DFT results

Within rSCAN, neutral W_Mo in WMo₂Si₆ (No. 21) (36-site supercell, all Δμ = 0 relative to the elemental phases) (remark: doubtful: it includes the strain energy of another functional's geometry) is found to have an E_f of 0.6 eV.

Ga₂Al₂NAs₃ (No. 6) was studied in GFN1-xTB (tight binding), where its atomic volume equals 20 Å³/atom.

Within PET-MAD-S 1.6 (machine-learned potential), ZnIn₂Te₄ (No. 5) is found to have an atomic volume of 34 Å³/atom.

The (100) surface of InGa4As5 (I-4) (4.6 Å film) was studied in DFT (LDA) (remark: doubtful: it includes the strain energy of another functional's geometry), where its surface energy equals 1.2 J m-2.

Within DFT-PBE, Ga2S3 (R-3c) is found to have an elastic stiffness constant C44 of 16.84 GPa, a Poisson's ratio (Voigt–Reuss–Hill average) of 0.355, a longitudinal sound velocity vl (polycrystalline) of 5.348 km/s, a vt (polycrystal) of 2.534 km/s and a θD from the mean sound velocity of 319.6 K.

Within DFT-PBEsol, Nb substituting for Hf (next to 6 C) in Hf4C3N (Pm-3m) (1 in 16) is found to have an electronic density of states near the Fermi level (within about 0.4 eV) of 0.207 states/eV per atom.

Within DFT (LDA), N_O (next to 2 Si and 1 Sn) in ordered Sn₀.₂₅Si₀.₇₅O₂ (No. 65) (x_N = 6.25%) is found to have a total spin magnetic moment of the cell of 1 μB.

Within HSE06@PBE, ordered K₀.₅Rb₁.₅Pd₃Te₄ (No. 5) is found to have a computed VBM–CBM gap of 1.2 eV.

Sn₃Ge₃SeS₂Te₃ (No. 8) was studied in DFT (LDA), where its computed VBM–CBM gap equals 0.2 eV.

Neutral V_Se (next to 2 Bi and 4 Sb) in ordered BiSbSe₁.₅Te₁.₅ (No. 1) (30-site supercell, all Δμ = 0 relative to the elemental phases) was studied in DFT (LDA) (remark: doubtful: it includes the strain energy of another functional's geometry), where its E_f equals 2.1 eV.

Cd₂V₂O₇ (No. 12) was studied in DFT-HSE06, where its computed VBM–CBM gap equals 3.9 eV.

Within DFT-PBEsol, the (100) TiTaSi₂ surface (No. 71) (5.4 Å thick layer) is found to have a workfunction of 4.4 eV.

Within PBE+D3, an ultrathin sheet of ordered Ga₀.₅Al₀.₅Te (No. 156) (3-layer) (remark: doubtful) is found to have an electron affinity (EA) of 3.8 eV.

the (112̄0) ordered Ga₀.₅In₀.₅As₀.₅Sb₀.₅ surface (No. 160) (4.4 Å thick layer) was studied in PET-OMat-S (machine-learned potential), where its surface energy equals 0.3 J m-2.

An ultrathin sheet of SnPt₂S₂TeSe₃ was studied in DFT-r2SCAN, where its formation energy per atom equals -0.4 eV/atom.

Ga_Si (next to 2 Ge and 2 Si) in Ge₇Si₅ (No. 5) (x_Ga = 10%) was studied in GFN1-xTB (tight binding), where its computed HOMO-LUMO gap equals 0.000 eV.

the (112̄0) MnZn₄Se₅ surface (No. 160) (4.1 Å thick layer) was studied in AM05, where its electron affinity (EA) equals 4.0 eV.

Ca₂NI (No. 166) was studied in MACE-MPA-0 (machine-learned potential), where its atomic volume equals 23 Å³/atom.

The (110) surface of Hf2Ni3Si4 (Cmce) (7.2 Å film) was studied in DFT-PBEsol, where its surface energy equals 2.2 J m-2.

the (110) ordered Na₀.₅Li₀.₅Cl surface (No. 123) (5.4 Å thick layer) was studied in DFT-PBEsol, where its surface energy equals 0.1 J m-2.

Within GFN1-xTB (tight binding), NbW₃S₈ (No. 25) is found to have an electronic density of states near the Fermi level (within about 0.4 eV) of 0.307 states/eV per atom.

Br_Se (site 4 of 4) in Pt₃S₂Se₄ (No. 156) (x_Br = 25%) was studied in PBE+D3(BJ), where its a-axis lattice constant equals 3.705 Å, its lattice parameter c equals 14.90 Å, its doped-site bond distance d_avg, averaged over the 3 nearest neighbours equals 2.674 Å and its lattice volume change on a per-atom basis equals 4.284 %.

In experiments on FeAl (Pm-3m), the ordered moment is 0 μB (for Fe). FeAl (No. 221) was studied in DFT-PBEsol, where its electronic density of states near the Fermi level (within about 0.2 eV) equals 1.071 states/eV per atom, its mean magnitude of the group velocity on the Fermi surface equals 3.213 10⁵ m/s, its degree of spin polarisation around EF equals -72.64 % and its highest spin magnetic moment among all atomic sites equals 0.734 μB.

Within PBE+D3(BJ), Te substituting for P in Al2B2N2AsP (P-6m2) (1 in 4) is found to have an a-axis lattice constant of 3.238 Å, a lattice parameter c of 12.82 Å, a doped-site bond distance d_avg, averaged over the 3 nearest neighbours of 2.037 Å and a lattice volume change on a per-atom basis of 0.587 %.